Formula & Symmetry & Case & expt. & Theory & Remark & Result \\
\hline
rhombohedral BN & - & at 4.5 GPa & BN (hexagonal (layered), P63/mmc): smallest direct gap = 6.42 eV (film, 300 K, photocurrent excitation spectroscopy) & optB88-vdW & - & computed smallest direct gap 4.809 eV \\
Al2O6SrZr & R32, rhombohedral & - & - & rigid-ion Morse (force field) & - & V/N 10.4 Å³ per atom \\
SSe5Ti2V & P3m1, trigonal & +4.5% shear strain between [11-20] and [1-100] & - & rev-vdW-DF2 & - & mean nearest-neighbour distance 2.486 Å; d_min(S–first shell) 2.356 Å; longest S bond length in the first coordination shell 2.392 Å \\
MgMnRu2 & R-3m, rhombohedral & +3% biaxial strain in the (0001) plane & - & PBEsol+DMFT & - & max. long-lived d moment (PM state) 2.862 Bohr magnetons; max. d-shell μ_inst 3.213 Bohr magnetons \\
Pt5Ru3 & Cmmm, orthorhombic & - & - & mBEEF & doubtful: it includes the strain energy of another functional's geometry & heat of formation 0.04 eV/atom \\
BaCoP2V & I-4m2, tetragonal & at 1.5 GPa & - & PBEsol+DMFT & - & max. long-lived d moment (PM state) 0.648 Bohr magnetons; max. d-shell μ_inst 1.966 Bohr magnetons; quasiparticle mass enhancement factor m*/mb 1.605 \\
BrCrI2 & Amm2, orthorhombic & - & - & PBEsol+SOC & not the ground state & largest atomic spin magnetic moment 2.987 Bohr magnetons; max. abs. orbital moment on a single atom 0.060 Bohr magnetons \\
CuPt6Sb & P4/mmm, tetragonal & P4/mmm order with 67% unlike pairs & - & HSEsol & - & computed VBM–CBM gap 0.00 eV \\
O4STe & C2/c, monoclinic & at 2 GPa & - & rev-vdW-DF2 & doubtful & electron effective mass m* 1.30 m0 \\
Ag2BiSnTe4 & P2/m, monoclinic & - & - & GGA-PBEsol & - & near-Fermi-level density of states (DOS, window half-width ≈ 0.4 eV) 0.319 states/eV per atom \\
GeO5PbTi & C2/c, monoclinic & at 8 GPa & - & r²SCAN & - & lattice parameter a 6.679 Å; cell length b 9.009 Å; c-axis lattice parameter 7.097 Å; calculated density 6.872 g cm⁻³; mean nearest-neighbour distance 1.858 Å; longest O bond length in the first coordination shell 1.991 Å \\
Zn4SSe3 & P3m1 & - & - & GGA-PBEsol & - & calculated density 5.094 g cm⁻³; mean nearest-neighbour distance 2.394 Å; lattice parameter a 3.932 Å; c-axis lattice parameter 12.92 Å; mean bond length between the Zn site and its 4 nearest neighbours 2.413 Å \\
alpha-SrSiO3 & C2/c & - & - & HSE & - & computed VBM–CBM gap 6.42 eV \\
BaP2Zn2 & P-3m1, trigonal & - & - & BEEF-vdW & - & G_VRH 38.04 GPa; Young's modulus (Voigt–Reuss–Hill average) 93.40 GPa; single-crystal elastic constant C11 110.2 GPa; single-crystal elastic constant C12 23.98 GPa; single-crystal elastic constant C13 31.21 GPa \\
FrRb2Ag3Sb2 & R-3m & - & - & HSE & - & V/N 36.2 Å³ per atom \\
CsH5O8P2 & P-1, triclinic & - & - & r²SCAN & - & electron effective mass m* 0.50 m0 \\
BiMn2Na3O6 & C2, monoclinic & - & - & rMS-RPBEl & - & largest atomic spin magnetic moment 3.614 Bohr magnetons \\
YFeIn & C2/m & at 8 GPa & - & LDA & - & near-Fermi-level density of states (DOS, window half-width ≈ 0.2 eV) 0.743 states/eV per atom; spin polarization near the Fermi level 19.39 %; largest atomic spin magnetic moment 0.475 Bohr magnetons \\
UAu2Si2 & I4/mmm & - & ordered moment = 0.9 μB (tetragonal ThCr2Si2 type, single crystal, for U, 2 K, single-crystal neutron diffraction with bulk magnetization) & HSE & - & near-Fermi-level density of states (DOS, window half-width ≈ 0.4 eV) 0.235 states/eV per atom; largest atomic spin magnetic moment 2.716 Bohr magnetons \\
Pt2S6SeTeV2 & Cm, monoclinic & on the lattice of Nb2Pt2S6TeSe & - & HSEsol & - & net magnetic moment μ 0.22 μ_B/atom \\
Co2Fe3NiPt6 & Amm2, orthorhombic & at 3 GPa & - & PET-OMat-S (machine-learned potential) & - & V/N 13.0 Å³ per atom \\
Co5IrMo2 & Amm2, orthorhombic & - & - & GGA-PBEsol & doubtful: two programs disagree under PBEsol & index of refraction n for 589 nm light 4.657; absorption index k at 589 nm 4.759; absorption index k at 193 nm 2.089 \\
AlMgTe4Tl & I-4, tetragonal & on the lattice of MgInAlTe4 & - & GGA-PBEsol & - & G_VRH 14.66 GPa; Young's modulus (Voigt–Reuss–Hill average) 37.47 GPa; single-crystal elastic constant C11 39.26 GPa; single-crystal elastic constant C12 21.99 GPa; single-crystal elastic constant C13 22.43 GPa \\
C28H24N2O4S4 & P-1, triclinic & at 2 GPa & - & r2SCAN+D3(BJ) & - & longest H bond length in the first coordination shell 1.095 Å; (V − V0)/V0 -9.748 % \\
TiMo4Ge3 & I4/mmm & on the lattice of TiRu4Ge3 & - & HSE & - & computed VBM–CBM gap 0.00 eV \\
Ba2BiTaO6 & R-3 & - & - & r²SCAN & doubtful & mh* (harmonic average over directions) 0.403 m0 \\
CoPd2NiSi4 & Pm & - & - & MACE-MPA-0 (machine-learned potential) & - & incompressibility 163 GPa \\
wurtzite InN & P63mc & +2.25% shear strain between [1-100] and [11-20] & unstrained InN (P63mc): band gap = 0.7 eV (300 K, direct) & B3LYP & - & computed smallest direct gap 0.905 eV; elastic strain energy 1.764 meV per atom; shear stress 1.520 GPa \\
GaSe3Y & Pnma, orthorhombic & - & - & r²SCAN & - & V/N 23.1 Å³ per atom \\
W2IrPtNi2 & P4mm & on the lattice of W2CoPtNi2 & - & r²SCAN & - & mean nearest-neighbour distance 2.606 Å; mean bond length between the Ir site and its 12 nearest neighbours 2.709 Å \\
L12 Fe3Ga & Pm-3m, cubic & -0.75% uniaxial strain along [111] & unstrained Fe3Ga (Fm-3m): ordered moment = 2.5 μB (for Fe) & HSE & - & near-Fermi-level density of states (DOS, window half-width ≈ 0.2 eV) 0.351 states/eV per atom; spin polarization near the Fermi level -31.27 %; largest atomic spin magnetic moment 2.820 Bohr magnetons \\
TiSnPtTe6 & R3 & - & - & MACE-MPA-0 (machine-learned potential) & doubtful: it includes the strain energy of another functional's geometry & heat of formation -0.37 eV/atom \\